Calculated properties

hexagonal Nb4AlC2 (space group P6_3/mmc, #194), wavelength: 633, thickness: 10 | r2SCAN, for the best-conducting or the mean polarisation (remark: above a zero of ε1 at 0.92 eV that is too damped to count) | E_pl of the lowest plasmon mode (best-conducting or average polarization) 18.71 eV
rhombohedral PrBiSe2 (space group R-3m, #166) | r2SCAN+rVV10 | heat of formation -1.18 eV/atom
chalcopyrite MgSnAs2 (space group I-42d) | r²SCAN | r2SCAN phonon thermal conductivity in the a direction at 300 K from Boltzmann transport theory 13.70 W/m·K | b-axis lattice thermal conductivity at 300 K from the Boltzmann transport equation with r2SCAN 13.70 W/m·K | phonon thermal conductivity along the c axis at 300 K from r2SCAN Boltzmann transport calculations 14.47 W/m·K | thermal-conductivity-weighted median phonon mean free path at 300 K from r2SCAN BTE calculations 295.0 nm | average lattice thermal conductivity κ_L at 300 K without isotope scattering (Boltzmann transport equation, r2SCAN) 14.24 W/m·K | proportion of heat-carrying phonon scattering due to four-phonon interactions in an r2SCAN BTE calculation at 300 K 10.1 %
V3W (space group Fm-3m) | r²SCAN | G-modulus 57 GPa | E-modulus 156 GPa
cubic LiBa2RuO6 (space group Fm-3m, #225) | r²SCAN | maximum local moment m_max 0.55 μB | volume magnetization μ_0M 0.09 T | unsigned degree of spin polarisation at E_F 96 % | energy of the lowest non-ferromagnetic order relative to the ferromagnetic state 16 meV per magnetic atom
tetragonal BaPdPtSb2 (space group I4/mmm, #139) | Meep, on r2SCAN | wire-grid polarizer extinction ratio at 365 nm 20.2 dB | wire-grid polarizer transmittance at 365 nm 65 %
orthorhombic ZrRuCu (space group Cmcm, #63) | isotropic Eliashberg theory in r2SCAN | isotropic Migdal–Eliashberg critical temperature 1.4 K
tetragonal PrThPd6 (space group P4/mmm, #123) | r²SCAN | variation of reflectance R with polarisation at 633 nm 0 points | imaginary part of the interband dielectric function averaged over 800–2500 nm 3.48 | spectrally averaged (700–1350 nm) volume-normalised absorption of a small nanosphere in water 2.7 μm² per μm³ | spectrally averaged (400–700 nm) volume-normalised absorption of a small nanosphere in water 7.6 μm² per μm³
Mg2Si2AsP3 (space group C2) | r²SCAN | r2SCAN phonon thermal conductivity in the a direction at 300 K from Boltzmann transport theory 19.07 W/m·K | b-axis lattice thermal conductivity at 300 K from the Boltzmann transport equation with r2SCAN 18.42 W/m·K | phonon thermal conductivity along the c axis at 300 K from r2SCAN Boltzmann transport calculations 21.05 W/m·K | thermal-conductivity-weighted median phonon mean free path at 300 K from r2SCAN BTE calculations 186.6 nm | average lattice thermal conductivity κ_L at 300 K without isotope scattering (Boltzmann transport equation, r2SCAN) 20.23 W/m·K | proportion of heat-carrying phonon scattering due to four-phonon interactions in an r2SCAN BTE calculation at 300 K 6.4 %
cubic Y12Ni6In (space group Im-3, #204), (310)-oriented surface | r²SCAN | specific surface energy 1.23 J m-2
monoclinic SrAlSiN3 (space group P2_1, #4) | HSE | calculated bandgap energy 4.61 eV
Rb2WO4 (space group C2/m) | HSE | static dielectric constant ε_0 7.5
monoclinic TlMoF4 (space group C2/c, #15) | r2SCAN+U | heat of formation -2.55 eV/atom
rhombohedral RhTh2Br2 (space group R-3m, #166) | HSE06+D3 | mass per unit volume 8.40 g cm⁻³ | formation energy ΔE_cp relative to the most competing phases 47 meV per atom
tetragonal SrO3 (space group P-42_1m, #113) | rev-vdW-DF2 | volume per atom 12.5 A^3/atom
Zn3BeTe4 (space group P-43m) | r2SCAN+rVV10, harmonic | DFT (r2SCAN) frequency of the lowest-lying period-doubling lattice mode (imaginary taken as negative) 46 cm^-1 | r2SCAN wavenumber of the highest optical mode at Γ excluding the non-analytical term 419 cm^-1 | r2SCAN-calculated lowest optical vibrational frequency at Γ (minus sign for imaginary modes) 58 cm^-1 | mean vibrational frequency from the r²SCAN functional 163 cm^-1 | r2SCAN zero-point vibrational energy 30.4 meV per atom | r2SCAN ratio of the top to the bottom of the first phonon gap (1 if gapless) 1.12
tetragonal Zr4RuPd (space group P4/mmm, #123) | r²SCAN | charge-current spin polarization P_j (majority spin positive) 0.00 % | minimum plasma energy ħω_p over all directions 3.08 eV | maximum directional plasma frequency ω_p,max 4.45 eV | ρλ product 12.8 10⁻¹⁶ Ω m² | resistivity–mean free path product along the most favorable axis 10.6 10⁻¹⁶ Ω m² | ρλ along the worst axis 21.7 10⁻¹⁶ Ω m²
chalcopyrite ZnSiAs2 (space group I-42d, #122) | PBEsol, with HSE06's band energies | product of the electron mobility and the 3/2 power of the relative DOS effective mass 180 cm²/Vs | μ_e along c 270 cm²/Vs
trigonal CaSiTeO6 (space group P312, #149), (10-11)-oriented surface | r²SCAN (remark: may be polar) | specific surface energy 1.21 J m-2
tetragonal AgMg2AlTe4 (space group I-42m, #121) | HSEsol | ion-clamped dielectric constant 6.00 | lowest zone-centre optical mode frequency 41 cm^-1 | highest zone-centre phonon wavenumber with the longitudinal-optical (LO) correction 332 cm^-1
Chevrel-phase YMo6S8, (10-11)-oriented surface | r²SCAN | specific surface energy 0.63 J m-2
tetragonal CuCdAuSiTe4 (space group I-4, #82) | r2SCAN+rVV10 | net magnetic moment μ 0.00 μB per atom
FeGa2Al6 (space group P-1), wavelength: 555, thickness: 10 | r²SCAN | b* component in CIE L*a*b* color space 0.0 | chroma in the L*a*b* color space 1 | integrated solar absorptance A_sol of an optically flat surface 27 % | daylight transmittance at a film thickness of 10 nm 8.5 % | hyperbolic bandwidth 0.00 eV | variation of reflectance R with polarisation at 555 nm 6 points
rhombohedral Ba4HfO6 (space group R-3c, #167) | HSE | calculated lowest direct bandgap 4.51 eV | calculated band-gap energy (incl. SOC) 4.50 eV
tetragonal BaLaBi (space group I4/mmm, #139), gap: HSE06, wavelength: 365, period: 100, width: 30, height: 150 | PBEsol, with independent particles | Re(ñ) of the film at 365 nm 2.35 | k_film(365 nm) 2.32
NaLiZnS2 (space group P3m1) | r2SCAN+rVV10 | calculated bandgap energy 2.47 eV [experiment: NaLiZnS2 (alloy, P-3m1): band gap 3.41 eV (UV-Vis transmission)]
cubic LiCa4B3N6 (space group Im-3m, #229), (100)-oriented surface | r²SCAN | ionization energy 2.36 eV
trigonal SrTiTeO6 (space group P312, #149), temperature: 300 | Boltzmann equation in r2SCAN | directionally averaged lattice contribution to the thermal conductivity at 300 K (DFT, r2SCAN) 6.17 W/m·K | lattice contribution to the thermal conductivity along the least conducting axis at 300 K, calculated by solving the BTE with the r²SCAN functional 4.18 W/m·K | anisotropy factor κ_lat(max)/κ_lat(min) at T = 300 K from the BTE with the r2SCAN meta-GGA 1.71 | average phonon linewidth-to-frequency ratio at 300 K from the Boltzmann transport equation with r2SCAN 1.70 % | proportion of κ_L due to wave-like phonon tunnelling at 300 K (Boltzmann equation, r2SCAN) 3.00 %
pyrochlore Y2Ge2O7 (space group Fd-3m), (211) surface | r²SCAN | specific surface energy 1.81 J m-2
tetragonal ScZr2N3 (space group I4/mmm, #139) | r²SCAN | net magnetic moment μ 0.00 μB per atom
AgCd2GaTe4 (space group I-42m) | r2SCAN+rVV10 | bulk elastic modulus 46 GPa
orthorhombic Hf2TiO6 (space group Pbcn, #60) | r2SCANh (remark: without LO-TO splitting) | highest-frequency Γ mode without LO–TO splitting 835 cm^-1